| Crystal | Space group | Case | observed | Method | Volume per atom [Å^3/atom] |
|---|---|---|---|---|---|
| LaSrBrF4 | R3m | - | - | r²SCAN+D3 | 17.7 |
| CdHf2 | I4/mmm | no spin | - | r²SCAN+rVV10 | 21.4 |
| Ir3LiB4 | P63/m | - | - | r2SCAN meta-GGA | 10.3 |
| TiZrZn2N4 | Pm | - | - | HSE06+D3 | 11.1 |
| Mg2NaRbH6 | P4/mmm | - | - | r2SCAN meta-GGA | 12.5 |
| Ni16Dy6Si7 | Fm-3m | - | - | r2SCAN meta-GGA | 14.3 |
| Os2CeSi2 | I4/mmm | - | - | r2SCAN meta-GGA | 17.2 |
| α-ThSi2 | - | no spin | ThSi2 (I41/amd): volume = 20.35 Å³/atom (diffraction) | r²SCAN+rVV10 | 20.4 |